(100)-oriented Zr5Bi surface (space group No. 65) by r²SCAN -> electron work function 3.7 eV
BeCN2 (space group No. 119) by a fit to the RPA's screening (on r2SCAN's bands) -> range-separation parameter μ 1.41 Å⁻¹
Zn3Mn2Ta4O16 (space group P1) by r²SCAN -> magnetization M 0.0 μB/atom
TiTa3C4 (space group No. 221) by r²SCAN -> mean atomic volume 11 Å³/atom
Cd2GeS4 (space group No. 121) by HSE06+D3 -> E_f -0.6 eV per atom
Hf6Zr3N (space group R-3m) by r2SCAN+rVV10 -> modulus of rigidity 66 GPa, modulus of elasticity in tension 166 GPa
KSrTbWO6 (space group No. 216) by r²SCAN -> E_f -3.0 eV per atom
Sr2InTaO6 (space group I4/m) by derived from HSE06, and from the study of doping limits (r2SCAN, against HSE06's band edges) -> separation of the n-type and p-type Fermi-level pinning energies 2.37 eV
orthorhombic PdSe2 by r²SCAN -> E_f -0.3 eV per atom
La3Lu2Ga3O12 (space group No. 230) by r²SCAN -> D_calc 6.99 g/cm^3, E_hull (compound itself excluded from the hull) -25 meV/atom, E_coh 6.37 eV per atom
W3Si4 (space group No. 139) by r2SCAN, harmonic -> lowest Γ-point optical phonon frequency (r2SCAN, negative if imaginary) 131 cm-1, highest zone-centre mode frequency from r²SCAN, neglecting LO–TO splitting 445 cm-1, minimum r2SCAN phonon frequency at cell-doubling zone-boundary points (negative if imaginary) 73 cm-1, frequency of the most unstable phonon mode from r2SCAN (negative, or 0 if all modes are stable) 0 cm-1, maximum phonon wavenumber at the r2SCAN level 445 cm-1, r²SCAN mean phonon frequency 264 cm-1
AuTa2S4 (space group No. 44) by r²SCAN -> modulus of rigidity 29 GPa, modulus of elasticity in tension 77 GPa
Y3Al (space group No. 221) by r²SCAN -> E_f -0.2 eV per atom
Ag2CuSbSe4 (space group No. 121) by r2SCAN+rVV10 -> E_f -0.1 eV per atom
Sr3Ga2O6 (space group R-3m), (21-31) surface by r²SCAN (remark: may be polar) -> surface energy σ 1.0 J m⁻²
Sr(NO3)2 (space group No. 205) by r²SCAN -> mean atomic volume 13 Å³/atom [expt.: volume 13.29 Å³/atom (173 K, diffraction)]
Y3AgN (space group No. 221) by r²SCAN -> D_calc 5.87 g/cm^3, E_hull (compound itself excluded from the hull) 71 meV/atom, E_coh 4.85 eV per atom, electronic density of states at the Fermi level N(EF) 0.64 per eV per atom
(013)-oriented inverse spinel MgIn2S4 surface (space group No. 74) by r²SCAN -> surface energy σ 0.6 J m⁻²
BaAg4As2 (space group No. 136) by r²SCAN -> mean atomic volume 22 Å³/atom
Rh7MoSe36Cl24 (space group No. 1) by r2SCAN+rVV10 (remark: the magnetic order is undecided) -> magnetization M 0.0 μB/atom
Ruddlesden–Popper Ba3Zr2O7 by HSE -> calculated minimum direct energy gap 4.86 eV
(010)-oriented Sr4Zr3O10 surface (space group No. 42) by r²SCAN -> ionization potential (IP) 4.7 eV
TiNb3Ni12 (space group Pmm2) by r²SCAN -> E_f -0.3 eV per atom
PrPt5 (space group No. 191) by r2SCAN+rVV10 -> D_calc 16.87 g/cm^3, E_hull (compound itself excluded from the hull) -63 meV/atom, electronic density of states at the Fermi level N(EF) 0.66 per eV per atom
Ba16Mn7GaO32 (space group C2/m) by r2SCAN+U -> K0 101 GPa
HfZrN (space group Pmn21), (011) surface by r²SCAN -> surface energy σ 2.3 J m⁻²
L11 PtCu (space group R-3m) by r²SCAN -> K0 219 GPa
rutile-type RhO2 by GGA-PBEsol -> E_f -0.9 eV per atom [expt.: formation enthalpy -245 kJ/mol (extrapolated from measurements at 850 to 1,050 K, at 298 K, from a solid-state electrochemical cell's emf)]
spinel Yb2MgS4 by r2SCAN+rVV10 -> mean atomic volume 24 Å³/atom [expt.: volume 23.49 Å³/atom (diffraction)]
CaCoAsH (space group No. 129) by r²SCAN -> E_f -0.7 eV per atom
PbS (space group Cmcm), interstitial Cl by r2SCAN+rVV10, against HSE06's band edges -> donor ionization energy 0.23 eV, acceptor level above the VBM 1.38 eV, distance of the deepest charge transition level from the closer band edge 0.23 eV
(01-11)-oriented DyFe2Al surface (space group No. 164) by r²SCAN -> surface energy σ 1.6 J m⁻²